DFT results

## Co9YSi4 (I4/mcm)
r2SCAN, under hydrostatic pressure results
bulk modulus under hydrostatic pressure: 199 GPa

## ordered Ge0.75Si0.25Te (Pm-3m)
r2SCAN+rVV10 results
average volume per atom: 25.6 Å³ per atom

## Ni5Mn (Cmmm)
r2SCAN+DMFT at 600 K with a fixed double counting results
spectral weight on magnetic ions normalised to the total at the poorer edge of the DMFT energy gap, assigned 0 if there is no gap or a broad band sets it: 0.00 %

## NbGd3O7 (Cmcm)
HSE06 results
computed Eg (direct): 4.55 eV

## SbPO2F6 (P-1)
r2SCAN+rVV10 results
average volume per atom: 13.6 Å³ per atom

## Cu2CaP2 (I4/mmm), element: P
r2SCAN, with a core hole results
average P 2p3/2 binding energy (core-hole method): 129.20 eV
span of 2p3/2 XPS binding energies over all phosphorus sites: 0.00 eV

## murashkoite (iron monophosphide), (210) surface plane
r2SCAN results
electron work function: 4.88 eV

## InAsTe3 (Cmc21)
G0W0@r2SCAN (with r2SCAN's spin-orbit coupling added) results
computed direct QP gap (G₀W₀+SOC): 0.75 eV
smallest vertical gap minus band gap by single-shot GW including spin-orbit effects: 0.30 eV

## TcNi (I41/amd)
r2SCAN results
shear elastic modulus: 109 GPa
elastic modulus: 290 GPa

## iridium (Ir)
r2SCAN results
total magnetic moment per atom: 0.00 μB/atom

## Hf2Sr3O7 (Ccce)
HSE06 results
computed bandgap: 5.69 eV

## InSbTe3 (R3m)
r2SCAN results
ion-clamped dielectric constant (r²SCAN): 23.85

## stannite-type CdCu2SiTe4
HSE06+D3 results
computed Eg (direct): 1.48 eV
computed electronic band gap Eg with SOC included: 1.19 eV
mass density: 6.03 g/cm³
energy relative to competing phases: -12 meV atom⁻¹
measured: density 5.86 g/cm³ (stannite, 300 K, X-ray)

## Mn4Zr3Ge4 (Immm)
r2SCAN results
bulk modulus B: 110 GPa

## thorium(IV) nitride (Th3N4) (R-3m)
the RPA on the volume (on r2SCAN's orbitals) results
RPA equilibrium volume: 16.96 Å³ per atom
measured: volume 16.94 Å³/atom (diffraction)

## α-barium pentafluoroaluminate
HSE06 results
computed bandgap: 10.01 eV

## sodium octafluoroprotactinate(V) (Na3PaF8) (I4/mmm)
r2SCAN results
average volume per atom: 13.2 Å³ per atom
measured: volume 13.79 Å³/atom (diffraction)

## LaSb5O9 (Cm)
r2SCAN+rVV10 results
mass density: 6.11 g/cm³
energy relative to competing phases: 115 meV atom⁻¹
energy of cohesion: 4.68 eV per atom

## LiK2BO3 (C2)
diffusion Monte Carlo on cohesion (with LDA's fixed nodes) results
cohesive energy E_coh from diffusion quantum Monte Carlo: 4.81 eV per atom

## ThCr2Si2-type Co2LaSi2 (102) (I4/mmm)
r2SCAN results
electron work function: 4.05 eV

## MnSmCsSe3 (Cmcm)
r2SCAN+rVV10 results
remark: 4f moments left out
max. atomic moment: 4.14 μB
saturation magnetization: 0.00 T
E(lowest non-FM order) − E(FM): -63 meV per magnetic atom

## CaSc4O6 (Cmcm), (130) surface
r2SCAN results
electron work function: 2.54 eV

## Ga2Fe5B2 (100) (Cmce)
r2SCAN results
electron work function: 4.34 eV

## rubidium tetratitanate (Rb2Ti4O9) (C2/m)
r2SCAN+DMFT at 600 K results
spectral weight on magnetic ions normalised to the total at the poorer edge of the DMFT energy gap, assigned 0 if there is no gap or a broad band sets it: 0.00 %

## manganese telluride (MnTe) (F-43m)
the RPA on the spins' coupling (on r2SCAN+U's orbitals) results
RPA energy difference ΔE = E(AFM) − E(FM): -57 meV per magnetic atom
exchange coupling J through a single anion (RPA): -7.1 meV

## AgCu8 (211) (I4/mmm)
r2SCAN results
surface energy σ: 1.62 J m-2

## α-LiAlO2 (R-3m)
AFQMC on cohesion (against r2SCAN) results
auxiliary-field quantum Monte Carlo correction to the cohesive energy: 0.02 eV per atom

## InAlB2O6 (R-3)
HSE06 results
computed Eg (direct): 6.06 eV
computed electronic band gap Eg with SOC included: 6.00 eV

## AgLi3F6 (R3)
r2SCAN results
bulk modulus B: 60 GPa

## ordered Ga0.75Al0.25Sb (P-43m)
r2SCAN+rVV10 results
shear elastic modulus: 34 GPa
elastic modulus: 85 GPa

## Ruddlesden-Popper Al2La2SrO7
r2SCAN+rVV10 results
bulk modulus B: 181 GPa
measured: bulk modulus 137 GPa

## LiBrO4·3H2O (P63mc)
r2SCAN+rVV10 results
total magnetic moment per atom: 0.00 μB/atom